Simulation summary

[r2SCAN] Ag₂PbGeS₄ (space group Ama2, #40): energy of formation = -0.41 eV/atom; vs expt.: Ag2PbGeS4 (phase not stated): formation enthalpy = -303.6 kJ/mol, or -0.3933 eV/atom (298 K, saturated solid solution based on the compound, extrapolated from 240-290 C, EMF)
[PBEsol] ordered Ga₀.₇₅Al₀.₂₅P (space group Pmm2, #25), +2.25% shear, axes [100] and [010]: mean distance to the nearest neighbour = 2.356 Å, shortest distance from P to its first shell of neighbours = 2.354 Å, longest distance from P to its first shell of neighbours = 2.364 Å
[GFN1-xTB (tight binding)] c-boron arsenide: volume = 13.1 Å³/atom; vs expt.: volume = 13.63 Å³/atom (diffraction)
[PBE+D3(BJ)] HfVCl8 (space group P2): energy of formation = -1.57 eV/atom
[PBEsol] Co₂NiSn (space group Fm3̄m, #225): density of states within about 0.2 eV of the Fermi level = 1.396 states/eV per atom, mean Fermi velocity = 2.201 10⁵ m/s, spin polarisation near the Fermi level = -64.11 %, largest spin moment on one atom = 1.061 μB
[AM05] PbSi5Ge6 (space group P3m1), +3% uniaxial strain along [0001]: density of states within about 0.4 eV of the Fermi level = 0.143 states/eV per atom
[EAM (force field)] L10 FeNi (space group P4/mmm, #123) (remark: without LO-TO splitting): top optical phonon = 512 cm-1
[PBEsol] PbHg₃SeTe₃ (space group P4/mmm, #123), P = 3 GPa: lattice constant a = 5.982 Å, lattice constant c = 5.874 Å, density = 10.04 g/cm³, mean distance to the nearest neighbour = 2.937 Å, shortest distance from Se to its first shell of neighbours = 2.937 Å, longest distance from Se to its first shell of neighbours = 2.991 Å
[PBEsol] carbon (space group Fd3̄m, #227): static permittivity = 5.9; vs expt.: static permittivity = 5.7 (diamond, CVD)
[r2SCAN] manganese silicon nitride (space group Pna2₁, #33), (010) plane strained biaxially by -1%: mean electron mass = 2.81 m_e
[LDA] Al4PAs2Sb (space group Pm), +1.6% uniaxial strain along [001] (remark: doubtful): hole mass (harmonic mean over directions) = 0.370 m_e
[AM05] Bi₃P (space group Cm, #8): energy of formation = 0.09 eV/atom
[LDA] Lu₂Si₃O₉ (space group P6₃/mcm, #193): volume = 12.6 Å³/atom
[PBEsol] C14 HfAl2 (space group P63/mmc), +3% biaxial strain in the (0001) plane: energy relative to the unstrained cell = 24.33 meV/atom, mean in-plane stress, positive in tension = 7.242 GPa
[PBE] KBiHf₂O₆ (space group Amm2, #38), (001) plane strained biaxially by +1.6% (remark: doubtful): mean electron mass = 1.16 m_e
[PBEsol] hafnium disulfide, atomically thin sheet, uniaxial strain ε_xx = -2%, x ∥ shortest lattice vector: electron affinity = 5.32 eV